Simulation summary

compound  symmetry  system  method  V/N [A^3/atom]  measured
IrAsTe  Pmn21  -2% biaxial strain in the (100) plane  optB86b-vdW  20  -
Ca4BiSe2I  I4/mmm, #139  -  DFT (r2SCAN)  30  -
In5N2PAs2  Cm, #8  -  DFT (PBEsol)  22  -
intermetallic Zr2Zn  P63/mmc, #194  -  hybrid DFT (HSE06)  20  -
cadmium indium sulfide (CdIn2S4)  I4/m, #87  -  BLYP  30  CdIn2S4 (Fd-3m): volume 22.48 Å³/atom (diffraction)
MoVTe4  P-6m2  -  r2SCAN+rVV10  26  -
MgMoCu2  P4/mmm  -  DFT (PBEsol)  14  -
Y2ZnGeO6  R-3, #148  -  DFT (LDA)  11  -